Computed values

formula, space group, lab value, method, mean atomic volume [Å3/atom]
KNi2Si2, No. 139, -, DFT (r2SCAN), 18.9
dmitryivanovite (monocalcium aluminate), -, volume = 12.76 Å³/atom (diffraction), DFT (r2SCAN), 12.5
NaPd2Pt6Si6, No. 35, -, DFT (r2SCAN), 16.9
CaO5Ti2, No. 55, -, hybrid DFT (HSE06), 11.8
Bi2K, No. 11, -, r2SCAN+rVV10, 36.1
AsFe2Ge, No. 14, -, DFT (r2SCAN), 13.8
As2LuSc, No. 141, -, DFT (r2SCAN), 21.7
As2Ca4Cs2Si, No. 139, -, DFT (r2SCAN), 34.8